| compound | space group | case | functional | V/N [Å³ per atom] | lab value |
|---|---|---|---|---|---|
| Y2AlSi2 | No. 127 | - | r²SCAN | 20.2 | Y2AlSi2 (Immm): volume = 20.17 Å³/atom (diffraction) |
| YPdHgTe | Cmcm | no spin | r²SCAN | 23.3 | - |
| PbVO3(OH) | No. 2 | - | r2SCAN+rVV10 | 13.7 | - |
| Ni7Si16 | No. 225 | no spin | r²SCAN | 13.3 | - |
| Hf2ReIr | No. 38 | - | r²SCAN | 17.9 | - |
| Ni2AlSe4 | No. 166 | - | r2SCAN+rVV10 | 19.9 | - |
| K2TcO3F3 | P3m1 | - | r2SCAN+rVV10 | 14.2 | - |
| MgPdUO6 | No. 149 | - | r²SCAN | 12.1 | - |
| La4Rh3 | No. 220 | - | r²SCAN | 25.9 | volume = 25.70 Å³/atom (diffraction) |
| La3CoGa2 | P4/mmm | - | r²SCAN | 25.7 | - |
| Y2MgNi2 | No. 127 | - | PBEsol | 19.5 | - |
| AcB6 | Pm-3m | - | revTPSS | 10.4 | - |
| NaSr23B8N24 | No. 123 | - | r²SCAN | 17.5 | - |
| ordered LaGe0.5Si1.5 | No. 44 | - | r²SCAN | 22.4 | - |
| Ba2BeO3 | No. 12 | - | r²SCAN | 17.2 | - |
| CsZr2Au3Ga3 | P-6m2 | no spin | r2SCAN+rVV10 | 22.9 | - |
| Hf2O2SeS | P4mm | - | r2SCAN+rVV10 | 14.0 | - |
| Mg2CdSe3 | No. 164 | - | r²SCAN | 21.3 | - |
| PbZr2O6 | P21/c | - | r²SCAN | 12.3 | - |
| Ni9Au2O13 | Cm | - | r²SCAN | 10.9 | - |
| Sr2CdAs2 | Cmc21 | - | r2SCAN+rVV10 | 28.5 | volume = 28.52 Å³/atom (150 K, diffraction) |
| AlGe2AsO8 | No. 71 | - | r2SCAN+rVV10 | 9.1 | - |
| CaMnSiH | No. 129 | - | r²SCAN | 15.7 | - |
| Dy4O5Se | No. 164 | - | r²SCAN | 15.2 | - |
| Mg3Te2I2 | No. 164 | - | r²SCAN | 30.6 | - |
| Ti8O15 | No. 12 | - | r²SCAN | 11.4 | Ti8O15 (P-1): volume = 10.52 Å³/atom (diffraction) |
| MgAl6TcSi16O40(O2)4 | No. 1 | - | r2SCAN+rVV10 | 12.2 | - |
| Ca3Sc8In3S16 | R-3m | - | r²SCAN | 22.6 | - |
| calcium magnesium silicide | No. 62 | - | PBEsol | 22.3 | volume = 22.68 Å³/atom (100 K, diffraction) |
| Lu3ScAl8 | R3m | - | r²SCAN | 18.8 | - |
| Sc3S4 | I4/mmm | - | r²SCAN | 19.7 | - |
| TiMnSb | Pnma | - | r²SCAN | 18.3 | - |